Calculated properties

Ca2InN (Cmcm) by DFT (PBE) => volume per atom 22.4 Å³/atom; vs experiment: volume = 22.16 Å³/atom (diffraction)
NaSbTe<sub>2</sub> (R-3m) by PET-OMat-S+D3(BJ) (machine-learned potential) => volume per atom 30.3 Å³/atom
orthorhombic SrSnO3 (Pnma) by CHGNet 0.3.0 (machine-learned potential) => volume per atom 13.8 Å³/atom; vs experiment: volume = 13.13 Å³/atom (diffraction)
LuScNi<sub>2</sub>Sb<sub>2</sub> (R3m) by SevenNet-l3i5+D3(BJ) (machine-learned potential) => volume per atom 19.1 Å³/atom
ordered ZnSn<sub>0.25</sub>Ge<sub>0.25</sub>Si<sub>0.5</sub>N<sub>2</sub> (P1) by PBE+D3 => volume per atom 11.6 Å³/atom
hexagonal FeTe (P63/mmc) by SevenNet-l3i5 (machine-learned potential) => volume per atom 18.5 Å³/atom; vs experiment: volume = 17.67 Å³/atom (diffraction)
Tl3TaSe4 (I-43m) by MACE-MPA-0 (machine-learned potential) => volume per atom 31.2 Å³/atom
rutile-type palladium(II) fluoride by PET-MAD-S 1.6 (machine-learned potential) => volume per atom 13.4 Å³/atom; vs experiment: volume = 13.64 Å³/atom (diffraction)